Simulation summary

Ti3Mn2Rh (space group P-3m1), (11-20) surface; r²SCAN; work function 4.43 eV
Hf₄NiGe₄(112̄) (space group C2/m), spin-unpolarized; r²SCAN; surface energy 1.48 J/m²
YAl₃N₄ (space group Cm), Ag in an interstitial position; r²SCAN; volume that one added Ag atom takes up 25.2 Å³; change of the cell's net moment with one Ag atom added 1 μB
La₂InO₂ (space group I4/mmm); r2SCAN+rVV10; surface energy of the lowest termination of the easiest face 0.74 J/m²
Ga₂GeI₈ (space group C2/m); r2SCAN+rVV10; volume 41.2 Å³ per atom
AgCdInS₃ (space group C222); r2SCAN+rVV10; energy of formation -0.62 eV per atom
Na4PbO4 (space group P-1), (110) surface; r2SCAN+rVV10; surface energy 0.64 J/m²
La₂SiO₄Se(011) (space group Pbcm); r²SCAN; surface energy 0.83 J/m²
Dy5S4 (space group R-3m); r²SCAN; volume 22.5 Å³ per atom
Bi₃Ga₅O₁₂ (space group Ia3̄d); r²SCAN; volume 12.3 Å³ per atom
Zn₄Se₃S (space group P4̄3m); HSE06; computed band gap 2.50 eV
CeCu₄Al₂ (space group I4/mmm); r²SCAN; spin polarisation of the current, negative for the minority spin 0.00 %; lowest plasma frequency of any direction 2.93 eV; highest plasma frequency of any direction 3.07 eV; resistivity times mean free path 21.1 10⁻¹⁶ Ω m²; resistivity times mean free path, along the best axis 19.4 10⁻¹⁶ Ω m²; resistivity times mean free path, along the worst axis 22.1 10⁻¹⁶ Ω m²
VFeAs₂ (space group Pbcn); r²SCAN; energy of formation -0.36 eV per atom
Ni₃Si(221) (space group Pm3̄m), spin-unpolarized; r²SCAN; surface energy 2.41 J/m²
ZrFeP (space group Pnma); r2SCAN+rVV10; bulk modulus 162 GPa
HfV₂O₆ (space group Pbcn); HSE06; energy of formation -2.92 eV per atom
CdGaON (space group Pca2₁), Li replacing Cd; r2SCAN, against HSE06's band edges; defect's acceptor level, above the valence-band top 0.83 eV; defect's deepest level, from the nearer band edge 0.82 eV
BaGaAlS4 (space group Fddd), (010) surface; r2SCAN+rVV10; surface energy 0.62 J/m²
LaMgNi₈B₂(112̄2) (space group P6/mmm), spin-unpolarized; r²SCAN; work function 4.10 eV
Pd₆BiSb(221) (space group Pmma); r²SCAN; surface energy 1.05 J/m²
NaBi₅Nb₄O₁₈ (space group Cm); HSE06; computed band gap 3.88 eV [lab value: Na0.5Bi2.5Nb2O9 (alloy, Aurivillius, Cmc21): optical gap 3.46 eV (ceramic, 298 K, Tauc-Lorentz gap, spectroscopic ellipsometry)]
LiRu₂B₂ (space group P4/mbm); r²SCAN; shear modulus 141 GPa; Young's modulus 356 GPa
Sb2S3 (space group P21/c); HSE06; computed band gap 2.22 eV [lab value: Sb2S3 (orthorhombic, Pnma): band gap 1.7 eV (300 K)]
Lu₃Co₁₁B₄ (space group P6/mmm); r²SCAN (remark: the magnetic order is undecided); largest atomic moment 1.96 μB; magnetisation 0.60 T; size of the spin polarisation at Fermi level 55 %; lead of parallel spins over the best other order 2 meV per magnetic atom
BaCu₂GeS₄ (space group P3₁21); r²SCAN; shear modulus 34 GPa; Young's modulus 86 GPa
Pt₂Se₃(0001) (space group R3̄m); r²SCAN; adsorption energy of OH by r2SCAN 1.85 eV; adsorption energy of OOH by r2SCAN 5.16 eV; adsorption energy of OH less that of OOH by r2SCAN -3.311 eV
BaMg₂In₂ (space group I4/mmm); r2SCAN+rVV10; share of the equilibrium shape on {001} 0.7 %
Ag₆GeO₄(SeO₄) (space group I4₁/amd); r²SCAN; bulk modulus 77 GPa
VZn₂ (space group I4/mmm); r²SCAN; largest atomic moment 1.62 μB; magnetisation 0.00 T; size of the spin polarisation at Fermi level 0.00 %; lead of parallel spins over the best other order -141 meV per magnetic atom
Sr2SnO4 (space group Pbam); r2SCAN+rVV10; computed band gap 3.09 eV [lab value: Sr2SnO4 (Cmce): optical gap 4.6 eV (roughly, at an unstated temperature, by optical absorption)]
Na₂MgBr₄ (space group Pbam); r2SCAN+rVV10; net moment 0.00 μB per atom
MgAl₂O₄ spinel (space group Fd3̄m); r2SCAN+U; bulk modulus 201 GPa [lab value: bulk modulus 197.9 GPa (spinel, 298 K, adiabatic)]